Computed values

Crystal  Symmetry  System  Theory  Result  experiment
CdGa2As2  Cmmm  at 2 GPa  r2SCAN+D3(BJ)  a 3.747 angstrom; b 19.30 angstrom; lattice constant c 2.708 angstrom; crystal density 6.809 g/cm^3; mean NN distance 2.600 angstrom; shortest Ga–neighbor distance in the first coordination shell 2.573 angstrom  -
ScZnAlC2 (scandium zinc aluminum carbide)  P-4m2  under an applied pressure of 1.5 GPa  PBEsol  a 3.635 angstrom; lattice constant c 4.921 angstrom; crystal density 4.120 g/cm^3; mean NN distance 2.190 angstrom; shortest Zn–neighbor distance in the first coordination shell 2.187 angstrom; largest Zn–ligand distance in the first coordination shell 2.571 angstrom  -
Ta3Al3C5 (tantalum aluminum carbide)  P63/mmc  uniaxially strained by +1% along [1-100]  PBEsol  a 3.264 angstrom; lattice constant c 26.57 angstrom; crystal density 9.318 g/cm^3; mean NN distance 2.083 angstrom; shortest Al–neighbor distance in the first coordination shell 1.879 angstrom; largest Al–ligand distance in the first coordination shell 2.032 angstrom  -
ordered PbHf0.5Ti0.5O3  P4mm  under an applied pressure of 10 GPa  PBE  a 3.980 angstrom; lattice constant c 8.102 angstrom; crystal density 9.535 g/cm^3; mean NN distance 2.073 angstrom  -
titania-II  Pbcn  -1.5% equibiaxial strain in (010)  PBE  a 4.514 angstrom; b 5.664 angstrom; lattice constant c 4.857 angstrom; crystal density 4.272 g/cm^3; mean NN distance 1.870 angstrom; shortest O–neighbor distance in the first coordination shell 1.870 angstrom  TiO2 (Pbcn): a = 4.531, b = 5.501, c = 4.906 Å (powder, on the paper's own axes); unstrained TiO2 (srilankite, Pbcn): density = 4.37 g/cm³
TaCoAl10 intermetallic  R-3  -2.4% equibiaxial strain in (0001)  PBEsol  a 4.792 angstrom; lattice constant c 26.50 angstrom; crystal density 4.818 g/cm^3; mean NN distance 2.680 angstrom; shortest Ta–neighbor distance in the first coordination shell 2.766 angstrom; largest Ta–ligand distance in the first coordination shell 2.772 angstrom  -
silver tellurite  C2/m  uniaxially strained by -3% along [100]  PBEsol  a 11.21 angstrom; b 6.248 angstrom; lattice constant c 7.301 angstrom; crystal density 5.956 g/cm^3; mean NN distance 2.008 angstrom; shortest Ag–neighbor distance in the first coordination shell 2.046 angstrom  -
Ge2Si3C3Sn2  P3m1  -  rev-vdW-DF2  a 3.276 angstrom; lattice constant c 17.69 angstrom; crystal density 5.080 g/cm^3; mean NN distance 2.125 angstrom  -